First-principles data

r²SCAN+D3(BJ)-ATM predicts that K3TaO8 [I-42m] (+1.5% biaxial strain in the (001) plane, other dimensions held) (remark: without LO-TO splitting) has a highest-frequency Γ mode without LO–TO splitting of 902 cm-1. Experiment gives unstrained K3TaO8 (I-42m) a highest zone-centre phonon of 833 cm⁻¹ (powder, room-temperature Raman). PBEsol gives In3P2Sb [I-4m2] (remark: without LO-TO splitting) a highest-frequency Γ mode without LO–TO splitting of 300 cm-1. In the lab, In3P2Sb (alloy, F-43m) shows a highest zone-centre phonon of 295 cm⁻¹ (film, room-temperature Raman scattering). SevenNet-l3i5 (machine-learned potential) predicts that Ir5Co3Al8 [Pmmm] (remark: without LO-TO splitting) has a highest-frequency Γ mode without LO–TO splitting of 444 cm-1. PBEsol predicts that Al2NP [P3m1] (remark: without LO-TO splitting) has a highest-frequency Γ mode without LO–TO splitting of 644 cm-1. PET-OMAD-S (machine-learned potential) gives indium monosulfide (InS) [I4/mcm] (remark: without LO-TO splitting) a highest-frequency Γ mode without LO–TO splitting of 330 cm-1. Measurements on InS (Pnnm) find a highest zone-centre phonon of 317.6 cm⁻¹ (single crystal, 300 K, Raman scattering). MACE-MPA-0 (machine-learned potential) gives YNiCu [Imma] (remark: without LO-TO splitting) a highest-frequency Γ mode without LO–TO splitting of 215 cm-1. MACE-MPA-0 (machine-learned potential) gives iridium dioxide (IrO2) [P42/mnm] (under biaxial strain of -0.75% in the (001) plane) (remark: without LO-TO splitting) a highest-frequency Γ mode without LO–TO splitting of 681 cm-1. When unstrained IrO2 (rutile, P42/mnm) is measured, the highest zone-centre phonon is 752 cm⁻¹ (A1g, highest of Raman-active modes only, Raman scattering). MACE-MPA-0 (machine-learned potential) predicts that Na4OsN2S [P4/mmm] (remark: without LO-TO splitting) has a highest-frequency Γ mode without LO–TO splitting of 450 cm-1. SevenNet-l3i5 (machine-learned potential) gives Cu4NCl [P-43m] (remark: without LO-TO splitting) a highest-frequency Γ mode without LO–TO splitting of 492 cm-1. LDA predicts that Ga2AlSb3 [P3m1] (remark: without LO-TO splitting) has a highest-frequency Γ mode without LO–TO splitting of 327 cm-1. MACE-MPA-0 (machine-learned potential) gives diamond-structure metallic lead [Fd-3m] (remark: without LO-TO splitting) a highest-frequency Γ mode without LO–TO splitting of 96 cm-1. MACE-MPA-0 (machine-learned potential) predicts that Ga3NPAs [Cm] (remark: without LO-TO splitting) has a highest-frequency Γ mode without LO–TO splitting of 428 cm-1. PET-MAD-S 1.6 (machine-learned potential) gives Ta2MoCN2 [Amm2] (remark: without LO-TO splitting) a highest-frequency Γ mode without LO–TO splitting of 732 cm-1. WC gives BaCuTeF [P4/nmm] (remark: without LO-TO splitting) a highest-frequency Γ mode without LO–TO splitting of 259 cm-1. PET-MAD-S 1.6 (machine-learned potential) predicts that BAl2N3 [Immm] (remark: without LO-TO splitting) has a highest-frequency Γ mode without LO–TO splitting of 868 cm-1. PBE predicts that NbMo3 [Cmmm] (remark: without LO-TO splitting) has a highest-frequency Γ mode without LO–TO splitting of 252 cm-1.